Calculated properties

Formula & Space group & System & experiment & Method & Remark & Result \\
\hline
CoPd & P-6m2 & +1.5% uniaxial strain along [0001] & unstrained CoPd (phase not stated): ordered moment = 2 μB (for Co, neutron diffraction) & PBEsol & - & average DOS within approximately ±0.2 eV of the Fermi level 1.036 states/eV per atom; average Fermi velocity 3.345 10⁵ m/s; spin polarization ratio near the Fermi energy -73.70 %; largest local magnetic moment (spin contribution) 1.929 Bohr magnetons; strain energy 2.690 meV atom⁻¹; σ_uniaxial (tensile > 0) 4.430 GPa \\
AlNi₂ & P-3m1 & under biaxial strain of +1% in the (11-20) plane & - & vdW-DF-C09 & - & average DOS within approximately ±0.2 eV of the Fermi level 0.528 states/eV per atom \\
Cu₂NiSn & Pmmn & under biaxial strain of +1.5% in the (001) plane & - & PBE & - & average DOS within approximately ±0.2 eV of the Fermi level 0.467 states/eV per atom; strain energy 3.107 meV atom⁻¹; average in-plane normal stress (+ tensile, − compressive) 2.241 GPa \\
C₃Hf₂NZr₂ & R-3m & under biaxial strain of -0.8% in the (10-10) plane & - & PBE & - & average DOS within approximately ±0.2 eV of the Fermi level 0.168 states/eV per atom; strain energy 2.799 meV atom⁻¹; average in-plane normal stress (+ tensile, − compressive) -4.396 GPa \\
RhSn & P213 & -1% uniaxial strain along [110] & - & rSCAN & doubtful & average DOS within approximately ±0.2 eV of the Fermi level 0.229 states/eV per atom \\
C54 TiGe2 & Fddd & +1.5% shear strain between [001] and [010] & - & LDA & - & average DOS within approximately ±0.2 eV of the Fermi level 0.358 states/eV per atom \\
AlGaTi₂ & P4/mmm & - & - & r2SCAN & - & average DOS within approximately ±0.2 eV of the Fermi level 0.707 states/eV per atom \\
CGeSi₃ & R3m & under biaxial strain of +1.2% in the (0001) plane & - & GFN1-xTB (tight binding) & - & average DOS within approximately ±0.2 eV of the Fermi level 0.077 states/eV per atom; strain energy 2.764 meV atom⁻¹; average in-plane normal stress (+ tensile, − compressive) 1.996 GPa \\
PbS₂Zn & P4mm & P = 4 GPa & - & LDA (VWN) & doubtful & average DOS within approximately ±0.2 eV of the Fermi level 0.155 states/eV per atom \\
Si4GeSn3 & P2 & - & - & LDA & - & average DOS within approximately ±0.2 eV of the Fermi level 0.023 states/eV per atom; Hill-averaged shear modulus G_H 44.08 GPa; Hill Young's modulus E_H 109.1 GPa; ν_VRH 0.237; calculated Vickers hardness (empirical relation) 6.657 GPa; polycrystalline longitudinal sound velocity 5.270 km/s \\
C₂GePb₂ & R3m & - & - & rVV10 & - & average DOS within approximately ±0.2 eV of the Fermi level 0.378 states/eV per atom \\
MoNTi & P3m1 & - & - & WC & - & average DOS within approximately ±0.2 eV of the Fermi level 0.396 states/eV per atom; average Fermi velocity 4.999 10⁵ m/s \\
CoCu₄IrMoW & Amm2 & under biaxial strain of +1% in the (001) plane & - & rev-vdW-DF2 & - & average DOS within approximately ±0.2 eV of the Fermi level 0.955 states/eV per atom \\
PbSi₃Sn₆ & Cm & uniaxially strained by -4.5% along [100], zero transverse strain & - & PBEsol & - & average DOS within approximately ±0.2 eV of the Fermi level 0.050 states/eV per atom; strain energy 19.19 meV atom⁻¹; σ_uniaxial (tensile > 0) -4.603 GPa \\
wüstite (iron(II) oxide) & - & under biaxial strain of +1.6% in the (111) plane & FeO (Fm-3m): ordered moment = 4.03 μB (for Fe, for the composition Fe₀.₉₉O, at 8 K, by neutron diffraction, on a powder) & WC & - & average DOS within approximately ±0.2 eV of the Fermi level 0.650 states/eV per atom; average Fermi velocity 2.989 10⁵ m/s; spin polarization ratio near the Fermi energy -91.83 %; largest local magnetic moment (spin contribution) 3.574 Bohr magnetons \\
TaSe2 & - & sheet & - & PBE & - & average DOS within approximately ±0.2 eV of the Fermi level 0.809 states/eV per atom \\
Bi₆NaY & P4/mmm & P = 3 GPa & - & RPBE & - & average DOS within approximately ±0.2 eV of the Fermi level 0.458 states/eV per atom \\
WN & F-43m & - & - & revPBE & - & average DOS within approximately ±0.2 eV of the Fermi level 0.927 states/eV per atom; average Fermi velocity 4.648 10⁵ m/s \\
Ga2NP & P-6m2 & - & - & optB88-vdW & doubtful & average DOS within approximately ±0.2 eV of the Fermi level 0.103 states/eV per atom \\
Al₄Co₃Rh & Im-3m & - & - & PBEsol & - & average DOS within approximately ±0.2 eV of the Fermi level 0.409 states/eV per atom \\
WHfSi2 & Pmc21 & - & - & PBE & - & average DOS within approximately ±0.2 eV of the Fermi level 0.603 states/eV per atom \\
Mo2ReS6 & Cm & -3% biaxial strain in the (001) plane & - & revTPSS & - & average DOS within approximately ±0.2 eV of the Fermi level 0.339 states/eV per atom \\
B2 MgAg & Pm-3m & - & C11 = 84 GPa (B2, single crystal, 298 K), C12 = 56 GPa (B2, single crystal, 298 K) & PBE & - & average DOS within approximately ±0.2 eV of the Fermi level 0.293 states/eV per atom; average Fermi velocity 12.95 10⁵ m/s; Hill-averaged shear modulus G_H 31.08 GPa; Hill Young's modulus E_H 80.41 GPa; elastic constant C11 82.74 GPa; elastic constant C12 56.02 GPa \\
GePd₂Si & Pmn2₁ & - & - & LDA & - & average DOS within approximately ±0.2 eV of the Fermi level 0.251 states/eV per atom \\